Computed values

According to rigid-ion Morse (force field), BaZnGe2O6 [R-3] has an elastic constant C44 of 13.41 GPa, a Poisson's ratio (Hill average) of 0.303, a longitudinal speed of sound in a polycrystal of 5.383 km/s, a transverse speed of sound in a polycrystal of 2.861 km/s and an elastic Debye temperature of 391.3 K.

At the LDA level, cubic chromium monocarbide [Fm-3m, No. 225] (-3% biaxial strain parallel to (001), zero out-of-plane strain) shows a magnetic moment of 0.00 μB per atom.

At the r²SCAN level, Nb5B6 [Cmmm] (-2.4% biaxial strain in the (100) plane) shows a calculated band gap of 0.00 eV.

According to r2SCAN+D3(BJ), rhombohedral Sb$_2$Se$_2$Te [R-3m, No. 166] (+2% axial strain in the [11-20] direction) has a volume of 29.0 Å³ per atom. Measurements on unstrained Sb2Se2Te (R3m) find a volume of 28.79 Å³/atom (diffraction).